{"compound": "BaFeO2", "space_group": "Cmcm", "method": "r²SCAN+U", "volume per atom [Å^3/atom]": 17.3}
{"compound": "AlB9Ce2", "space_group": "Cmmm", "method": "r2SCAN", "volume per atom [Å^3/atom]": 11.7}
{"compound": "CoRh2Se4", "space_group": "Fd-3m", "method": "r2SCAN", "volume per atom [Å^3/atom]": 19.6}
{"compound": "beta-Nb2N", "space_group": "P-31m", "method": "r²SCAN+rVV10", "volume per atom [Å^3/atom]": 13.4}
{"compound": "Li2CeSi2", "space_group": "I4/mmm", "method": "PBE", "volume per atom [Å^3/atom]": 18.7}
{"compound": "PbFCl-type BaBrF", "method": "PBE", "volume per atom [Å^3/atom]": 26.1, "expt.": "volume 25.20 Å³/atom (diffraction)"}
{"compound": "tetragonal Ruddlesden-Popper Hf2O7Sr3", "method": "HSE06", "volume per atom [Å^3/atom]": 14.7}
{"compound": "AgRbS", "space_group": "I4/mmm", "method": "r2SCAN", "volume per atom [Å^3/atom]": 36.6}